Simulation summary

ZnTe [F-43m], (110) surface, 8.7 Å film by HSE06@PBE → ionization potential 5.73 eV [experiment: ionisation energy 5.76 eV ((110) face)]
cesium monoxide [R3̄m], (112̄0)-oriented surface, 12.8 Å slab by PBE+D3(BJ) → ionization potential 2.06 eV
wurtzite germanium carbide, (101̄0)-oriented surface, H-terminated 8.4 Å slab by PBE+D3(BJ) → ionization potential 4.46 eV
zinc-blende magnesium telluride, (110)-oriented surface, 16.1 Å slab by PBE → ionization potential 5.81 eV
Si₂GeN₄ [P2₁/m], (010)-oriented surface, 5.9 Å slab by PBE0@PBE → ionization potential 7.38 eV
alpha-germanium, (111)-oriented surface, H-terminated 16.4 Å slab by PBE+SOC → ionization potential 4.27 eV
boron monoarsenide [P3m1], sheet, layer count 2 by LDA (remark: doubtful) → ionization potential 4.98 eV
CuPt-ordered InP₀.₅As₀.₅, (112̄0)-oriented surface, 4.2 Å slab by PBE+D3(BJ) → ionization potential 5.16 eV